{"compound": "trigonal In2Ga4As5Sb", "space_group": "P3m1", "system": "ε_[11-20] = +1%, uniaxial", "method": "SCAN", "calculated E_gap [eV]": 0.00}
{"compound": "tetragonal Sr2ZrHfO6", "space_group": "I4/m", "system": "+3% biaxial (110) strain at constant perpendicular cell length", "method": "PBEsol", "calculated E_gap [eV]": 3.67}
{"compound": "Bi2CdO4", "space_group": "I4/mmm", "system": "at 4 GPa", "method": "LAK", "calculated E_gap [eV]": 0.00}
{"compound": "TiNb3Al2C2", "space_group": "P-3m1", "system": "+2% biaxial strain in the (0001) plane", "method": "PBE", "calculated E_gap [eV]": 0.00}
{"compound": "TiMoPt3Co3", "space_group": "P-4m2", "method": "revTPSS", "calculated E_gap [eV]": 0.00}
{"compound": "AlF3", "space_group": "Pm-3m", "system": "-3% biaxial strain in the (001) plane, other dimensions held", "method": "r²SCAN", "calculated E_gap [eV]": 9.03, "observed": "unstrained AlF3 (R-3c): band gap 11.0 eV (approximate value)"}
{"compound": "rhombohedral MgGeTi2O6", "space_group": "R3", "method": "r2SCANh", "calculated E_gap [eV]": 2.60}
{"compound": "PbSnO3", "space_group": "Amm2", "method": "GW (G₀W₀@PBE)", "calculated E_gap [eV]": 2.39, "observed": "PbSnO3 (Fd-3m): band gap 2.8 eV (powder, UV-vis diffuse reflectance)"}
{"compound": "AlB5N6", "space_group": "P-6m2", "method": "HSE06@PBE", "calculated E_gap [eV]": 5.11}
{"compound": "monoclinic MgZnO2", "space_group": "Cm", "system": "(001) plane strained biaxially by -3%", "method": "PBE+D3(BJ)", "calculated E_gap [eV]": 1.72, "observed": "Mg0.5Zn0.5O (alloy): band gap 4.5 eV (film, metastable solid solution)"}
{"compound": "BiInSe2Te", "system": "ultrathin sheet", "method": "GLLB-SC", "calculated E_gap [eV]": 1.59}
{"compound": "BaSnO2S", "space_group": "P4/mmm", "system": "at 2 GPa", "method": "PBE", "calculated E_gap [eV]": 0.00}
{"compound": "triclinic Na2H4NiSe2O10", "space_group": "P-1", "system": "(100) plane strained biaxially by +2%", "method": "r2SCAN0", "calculated E_gap [eV]": 6.04}
{"compound": "MgZn3S2Se2", "space_group": "P3m1", "method": "HSE06@PBE", "calculated E_gap [eV]": 2.61}
{"compound": "cubic Ba2PbTiO6", "space_group": "Fm-3m", "method": "PBE0", "calculated E_gap [eV]": 3.33}
{"compound": "orthorhombic Hf2GeTiO8", "space_group": "C222", "method": "r²SCAN", "calculated E_gap [eV]": 3.30}
{"compound": "AlP", "space_group": "F-43m", "system": "on the lattice of AlAs", "method": "LDA", "calculated E_gap [eV]": 1.61, "observed": "unstrained AlP (F-43m): band gap 2.45 eV (300 K, indirect)"}
{"compound": "monoclinic GaAl2Sb3", "space_group": "Cc", "method": "mBJ", "calculated E_gap [eV]": 1.40}
{"compound": "tetragonal HfZr4N5", "space_group": "I4/m", "system": "(100) plane strained biaxially by +2.4%", "method": "PBE", "calculated E_gap [eV]": 0.00}
{"compound": "LiNbO3-type magnesium metasilicate", "system": "(0001) plane strained biaxially by -1.2%", "method": "PBE0@PBE", "calculated E_gap [eV]": 7.99, "observed": "unstrained MgSiO3 (enstatite, Pbca): band gap 8.8 eV (300 K, normal-incidence specular reflectance)"}
{"compound": "tetragonal TaNb2B2", "space_group": "P4/mbm", "method": "PBE", "calculated E_gap [eV]": 0.00}
{"compound": "SnGeSi6", "space_group": "P-42m", "method": "HSE06@PBE", "calculated E_gap [eV]": 0.66}
{"compound": "monoclinic Mg3Zn3Ga4N8", "space_group": "C2", "system": "using the Mg3Zn3Al4N8 cell parameters", "method": "PBE0", "calculated E_gap [eV]": 3.32}
{"compound": "tetragonal KNbO3 (potassium niobate)", "space_group": "P4mm", "system": "ε_[100] = +0.8%, uniaxial", "method": "HSE06", "calculated E_gap [eV]": 2.88}
{"compound": "hexagonal LiCd2", "space_group": "P6/mmm", "method": "PBEsol", "calculated E_gap [eV]": 0.00}
{"compound": "monoclinic KLaZrTiO6", "space_group": "P2/m", "system": "at 6 GPa", "method": "HSE06", "calculated E_gap [eV]": 3.64}
{"compound": "monoclinic Ir2Co5Ni", "space_group": "C2/m", "system": "ε_[100] = +1.6%, uniaxial", "method": "PBEsol", "calculated E_gap [eV]": 0.00}
{"compound": "hexagonal Y2ScAlO6", "space_group": "P-6m2", "system": "at 1.5 GPa", "method": "r²SCAN", "calculated E_gap [eV]": 3.72}
{"compound": "monoclinic BaTiO2S", "space_group": "Pm", "system": "ε_[010] = -2.4%, uniaxial", "method": "HSE06", "calculated E_gap [eV]": 2.75}
{"compound": "As (arsenic)", "system": "ultrathin sheet", "method": "HSE06", "calculated E_gap [eV]": 0.82}
{"compound": "antifluorite potassium hexachloroplatinate(IV)", "method": "PBE", "calculated E_gap [eV]": 1.80}
{"compound": "orthorhombic Pb2Si2CGe3", "space_group": "Amm2", "system": "using the Sn2Si2CGe3 cell parameters", "method": "PBE", "calculated E_gap [eV]": 0.00}